Calculated properties

crystal, space group, case, expt., method, remark, volume [Å³ per atom]
SrNi2Si2, I4/mmm, -, -, HSE03, -, 16.7
Sn3Mg3S4Se2, P3m1, -, -, DFT (PBEsol), -, 21.4
Cd2Na2RbKTe4, C222, -, -, r2SCAN meta-GGA, -, 34.6
Rb2AgInI4, P2/m, -, -, DFT (PBEsol), -, 40.3
Ag2Cu2TiSe4, I-42m, -, -, MACE-MPA-0 (machine-learned potential), -, 23.2
MgSbO2F, P21/m, -2% uniaxial deformation along [001], -, BEEF-vdW, -, 14.4
Ga2O3 (gallium oxide), R-3, at a pressure of 9 GPa, "Ga2O3 (C2/m) at ambient pressure: volume = 10.44 Å³/atom (273 K, diffraction)", GFN1-xTB (tight binding), -, 10.1
AgFrO2, Cmcm, -, -, DFT (PBEsol), -, 24.6
ZnRhPtSc, I-4m2, -, -, MACE-MPA-0 (machine-learned potential), -, 15.5
Hf3SeS5, R3, -, -, rVV10, -, 23.3
Ti2WNbSi4, Pmm2, -, -, PET-MAD-S 1.6 (machine-learned potential), -, 15.1
Cd3MnO4, Pmmm, -, -, HSE06 hybrid DFT, not the ground state, 12.5
BrCl (bromine monochloride), Cmcm, -, -, rVV10, -, 28.5
chalcostibite copper antimony disulfide, Pnma, ε_biax = -1.5% in the (001) plane, unstrained CuSbS2 (Pnma): volume = 20.70 Å³/atom (diffraction), PET-MAD-S 1.6 (machine-learned potential), -, 20.6
Rb4HIBr2, P2/m, -, -, SCAN+rVV10, -, 40.3
Sn4SiGe5, R3m, -, -, r2SCAN meta-GGA, -, 27.3
Ga3InPAs3, Pmm2, -, -, HSE06 hybrid DFT, -, 23.6
TiSi3C4, R3m, -, -, GFN1-xTB (tight binding), -, 11.3
CuMoNbTi, F-43m, ε_biax = -0.5% in the (001) plane, -, TM, -, 15.4
InPb2O3F, P4/nmm, -, -, HSE06 hybrid DFT, -, 16.2
SnAlTe3, P-31m, -, -, optPBE-vdW, -, 34.0
MgZnO2, R3m, at 10 GPa, -, r2SCAN meta-GGA, -, 11.1
Al4RhSrSi2, P4/mmm, -, -, PET-OMAD-S (machine-learned potential), -, 18.1
AlO, I4/mmm, -, -, MACE-MPA-0+D3(BJ) (machine-learned potential), -, 12.3
IrCo3, P-6m2, -, -, SOGGA11, -, 12.4
FePdOTe, P4/nmm, -1.5% uniaxial deformation along [110], -, MACE-MPA-0 (machine-learned potential), doubtful: this method may have relaxed the cell to another structure than the given one, 17.3
PdAl2, Fm-3m, +1.2% biaxial strain in the (001) plane, -, DFT (PBEsol), -, 17.2
Li2Sr2SiGe, P4mm, -, -, MACE-MPA-0 (machine-learned potential), -, 24.7
CsKScBiS4, P2/m, -, -, DFT (PBEsol), -, 25.9
Al4GaInN3P3, Cm, -1.5% uniaxial deformation along [100], -, HSE06 hybrid DFT, -, 15.6
Sr3AuN, Pm-3m, -, -, TM, -, 27.4
Ge5Si, P21, -, -, GFN1-xTB (tight binding), -, 22.0